First-principles data

r²SCAN gives GdBO3 in C2/c (remark: the magnetic order is undecided) a largest atom-resolved magnetic moment of 6.87 Bohr magnetons, a saturation magnetic polarisation J$_{s}$ of 0.00 T and an energy advantage of parallel spin alignment over the best alternative arrangement of -2 meV per magnetic atom. Experiment gives GdBO3 (C2/c) a saturation moment per atom of 1.32 μB (powder, 2 K, magnetisation saturated in 9 T).

r²SCAN predicts that α-nickel molybdate has a compression modulus of 142 GPa.

HSE gives BiTa$_{3}$Nb$_{8}$O$_{28}$F$_{4}$ in Cmmm, #65 an E$_{form}$ of -2.7 eV atom⁻¹.

r²SCAN predicts that η-carbide-type Mo$_{3}$Co$_{3}$N has a compression modulus of 257 GPa. When it is measured, the bulk modulus is 350 GPa (powder, X-ray diffraction in a diamond anvil cell).